Calculated properties

Compound  Symmetry  lab value  Theory  Volume per atom [Å³ per atom]
Cr2La2C3  C2/m  -  SevenNet-l3i5 (machine-learned potential)  15.3
Sn2Hf3S3Se7  P3m1  -  rev-vdW-DF2  24.7
Yb2AgAuIn4  Amm2  -  r²SCAN  23.3
quaternary Heusler AlCoFeTi  -  -  MACE-MPA-0 (machine-learned potential)  12.3
SnCaC2O6  R-3  -  DFT-LDA  12.5
Cu2AlGaTe4  Pc  -  r²SCAN  27.4
Cd3HgTe4  R3m  -  Stillinger-Weber (force field)  33.9
WScN3  C2/m  -  GGA-PBEsol  12.7
WOBr4  I4  -  r2SCAN+rVV10  26.2
TaMn2AlB4  Pmmm  -  MACE-MPA-0 (machine-learned potential)  9.3
Bi2AlBa7O2  I4/mmm  -  GGA-PBEsol  33.9
simple cubic BiBaO3  -  BiBaO3 (C2/m): volume 16.42 Å³/atom (diffraction)  r²SCAN  16.7